Task: estimate the GGA-PBEsol result for tetragonal Tm₂PdPtSb₂ (space group P4̄m2).
Answer: formation energy from the elements -1.00 eV atom⁻¹

Task: estimate the GGA-PBEsol result for Fe4CoNi3 (space group Fmm2) (remark: not the ground state).
Answer: crystallographic density Dx 9.070 g cm⁻³, mean nearest-neighbor separation 2.450 Å, cell parameter a 4.907 Å, unit-cell edge length b 8.031 Å, c-axis lattice parameter 8.519 Å and ⟨d⟩ from the Fe site to its 12 NNs 2.457 Å

Task: estimate the PET-OMat-S (machine-learned potential) result for orthorhombic Zr₃Ir₄Ge₄ (space group Immm).
Answer: volume 17.0 Å^3/atom

Task: estimate the GGA-PBEsol result for Sc2AlSe (space group R3m).
Answer: calculated band-gap energy 0.00 eV

Task: estimate the v2-sregTM result for trigonal FeCoPd₂ (space group P3m1).
Answer: calculated band-gap energy 0.00 eV

Q: What does HISS give for trigonal AgGaS₂ (space group P3m1) (remark: doubtful: the cells may differ in a second way, such as a distortion that only some of them made, so their differences needn't come from the stated change)?
A: The electron effective mass is 0.35 mₑ.

Q: What does HSE06 give for V3Se (space group I-42m) (+1.5% uniaxial strain along [001])?
A: The volume is 13.3 Å^3/atom.

Q: What does r²SCAN give for monoclinic Hf₂PtSi₂ (space group C2/m)?
A: The crystallographic density Dx is 12.16 g cm⁻³, the mean nearest-neighbor separation is 2.523 Å, the cell parameter a is 10.10 Å, the unit-cell edge length b is 3.937 Å, the c-axis lattice parameter is 9.451 Å and the conventional unit cell angle β is 117.8 deg.

Q: What does MACE-MPA-0 (machine-learned potential) give for orthorhombic AgCu₂MnSe₄ (space group Ama2)?
A: The formation energy from the elements is -0.22 eV atom⁻¹.

Q: What does GGA-PBEsol give for orthorhombic Rb₄NaI₅ (space group Immm)?
A: The electron effective mass is 0.32 mₑ.

Task: estimate the HSE06 result for tetragonal IrPtAg₂Al₄ (space group P4mm) ([100] axis strained uniaxially by -1.5%).
Answer: volume 15.1 Å^3/atom

Task: estimate the PET-MAD-S 1.6+D3(BJ) (machine-learned potential) result for Bi4SeSTe4 (space group Pm).
Answer: volume 32.4 Å^3/atom

Q: What does HSE06 give for rhombohedral SnPb₄Se₅ (space group R3̄m) ([11̄00] axis strained uniaxially by +2.4%)?
A: The calculated band-gap energy is 0.34 eV.

Q: What does r2SCAN+D3(BJ) give for CaIrO3-type MgSiO₃ ([100] axis strained uniaxially by +2.4%)?
A: The volume is 8.2 Å^3/atom.
Experiment gives unstrained MgSiO3 (Pbca) a volume of 10.39 Å³/atom (diffraction).

Q: What does vdW-DF-cx give for trigonal Ti₃S₅Te (space group P31m)?
A: The N(E) within ~0.2 eV of EF is 0.270 states/eV per atom.

Q: What does PBEsol+D3 give for triclinic S (space group P1̄) (under 1 GPa pressure) (remark: doubtful)?
A: The electron effective mass is 0.99 mₑ.

Task: estimate the r²SCAN result for NbW5Mo (space group Fmm2) (-2% biaxial strain in the (010) plane).
Answer: maximum first-shell W–neighbour separation r_max 3.225 Å and lattice strain perpendicular to the (010) planes 1.677 %

Q: What does rVV10 give for tetragonal Fe₂PtNiN (space group P4/mmm) (under 15 GPa pressure)?
A: The volume is 10.9 Å^3/atom.

Task: estimate the GGA-PBEsol result for monoclinic Co₃Ag₂Cu₂ (space group Cm).
Answer: volume 12.6 Å^3/atom

Task: estimate the r²SCAN result for hexagonal Sc₂S (space group P6₃mc).
Answer: formation energy from the elements -1.39 eV atom⁻¹

Q: What does HSE06 give for orthorhombic TiTaCr (space group Imma)?
A: The formation energy from the elements is 0.33 eV atom⁻¹.

Q: What does MACE-MPA-0 (machine-learned potential) give for MgAl₂O₄ spinel ([111] axis strained uniaxially by +1.5%)?
A: The E_strain is 2.265 meV/atom and the tension-positive uniaxial stress is 4.983 GPa.

Task: estimate the r²SCAN result for tetragonal Cd₄S₂SeTe (space group P4̄m2).
Answer: volume 28.6 Å^3/atom

Task: estimate the PBEsol+SOC result for tetragonal Mn₂Cu₂N (space group P4/mmm).
Answer: calculated band-gap energy 0.00 eV